Simulation summary

[r²SCAN+U+rVV10] Mn5O12Ti (C2/m): V/N = 11 Å3/atom
[DFT (r2SCAN)] PdRhSn2Sr (P4/nmm): V/N = 23 Å3/atom
[DFT (r2SCAN)] Ag2F6NaRh (R-3): V/N = 13 Å3/atom
[DFT (r2SCAN)] Cr2GdSi2 (I4/mmm): V/N = 17 Å3/atom
[r²SCAN+rVV10] Cl4NbORb (C2): V/N = 25 Å3/atom
[r²SCAN+U] FeKO7P2 (P21/c): V/N = 13 Å3/atom [experiment: volume 13.10 Å³/atom (diffraction)]
[DFT (r2SCAN)] Ir4Ti4Zr5 (I4/m): V/N = 19 Å3/atom
[DFT (r2SCAN)] NiPd3As2 (Ibam): V/N = 15 Å3/atom